Simulation summary

Calculations on KTlCdSnS4 [I222] with PET-OMat-S+D3(BJ) (machine-learned potential) yield a mean atomic volume of 25.1 Å³ per atom.

Calculations on KCN [Cc] (at 0.5 GPa) with DFT-PBEsol yield a cell length a of 7.235 Å, a unit-cell parameter b of 4.377 Å, a c lattice constant of 8.616 Å, a ρ_calc of 1.677 g/cm³, an average nearest-neighbor distance of 1.714 Å and a shortest N–neighbor distance in the first coordination shell of 1.176 Å. Experimentally, KCN (cubic, Fm-3m) at ambient pressure has a density of 1.56 g/cm³ (298 K).

With PBEsol+SOC, we obtain for Ba2UCuO6 [I4/m] a net magnetization of 0.10 μB per atom.

With DFT-PBEsol, we obtain for Bi2O2Se [I4/mmm] (+1.5% shear strain between [001] and [100]) an electron effective mass m* of 0.16 m0. Experimentally, unstrained Bi2O2Se (I4/mmm) has an electron mass of 0.37 m_e (along c).